Calculated properties

LDA predicts that ZrRuCl6 (P31m) has a volume of 22.6 Å³ per atom. r2SCANh gives Sn5C4Ge (I-4) a volume of 17.9 Å³ per atom. HSE06 predicts that NaScOsH6 (F-43m) (at p = 8 GPa) has a volume of 7.9 Å³ per atom. SOGGA predicts that Rb2CdF2I2 (I4/mmm) (-1.5% biaxial strain in the (001) plane) has a volume of 27.1 Å³ per atom. r2SCAN+D3(BJ) gives Ti3MgN2 (P6_3/mmc) a volume of 12.7 Å³ per atom. MACE-MPA-0+D3(BJ) (machine-learned potential) predicts that Ba4Tl3InBi3As (Cm) has a volume of 37.4 Å³ per atom. LDA gives rhombohedral KNbO3 (R3m) a volume of 12.4 Å³ per atom. In experiments on KNbO3 (P4mm), the volume is 12.98 Å³/atom (diffraction). r2SCAN gives Zn4S3Te (R3m) a volume of 21.7 Å³ per atom.